DFT results

With DFT-LDA, we obtain for Sn2Ta2S7Se (space group #156) an average DOS within approximately ±0.4 eV of the Fermi level of 0.297 states/eV per atom. With EAM (force field), we obtain for AlCo4Ta3 (space group #123) a B0 of 165 GPa. With HSE06+D3(BJ), we obtain for C18H12N2S2 (space group #2) a theoretical minimum direct band gap of 1.326 eV. Calculations on Fe2B (space group I4/mcm) (-1.2% biaxial strain in the (001) plane) with r2SCAN+rVV10 (remark: doubtful) yield a volume of 9.0 Å^3/atom. As measured, unstrained Fe2B (I4/mcm) has a volume of 9.24 Å³/atom (diffraction). Calculations on LaLuAsBi (space group R3m) with WC (remark: doubtful: it includes the strain energy of another functional's geometry) yield a heat of formation of -1.18 eV/atom. With DFT-LDA, we obtain for PdRb2F3Cl (space group #38) a theoretical energy gap of 1.49 eV. With r2SCAN+D3(BJ), we obtain for Te2SbAsCl2 (space group #8) a volume of 29.3 Å^3/atom. With r2SCAN meta-GGA, we obtain for HgCd2MgS4 (space group #121) (+1.6% uniaxial deformation along [100], cell otherwise fixed) an optical absorption threshold at 10 per micron of 2.916 eV, a reflectance (589 nm) of 19.82 %, an index of refraction at 589 nm of 2.579, an optical constant k at λ = 589 nm of 0.241, an index of refraction at 193 nm of 2.395 and an optical constant k at λ = 193 nm of 1.419. With PET-MAD-S 1.6 (machine-learned potential), we obtain for YGa3 (space group Pm-3m) (-3% biaxial strain in the (001) plane) a volume of 18.4 Å^3/atom. Calculations on ThSnSe3 (space group P21/m) with DFT (PBEsol) yield a volume of 27.2 Å^3/atom. Calculations on CaCsSbCl6 (space group #149) with HSE06+BSE yield an optical transition energy (median) of 6.781 eV. Calculations on InBN2 (space group P3m1) with DFT (PBEsol) yield a theoretical minimum direct band gap of 0.797 eV.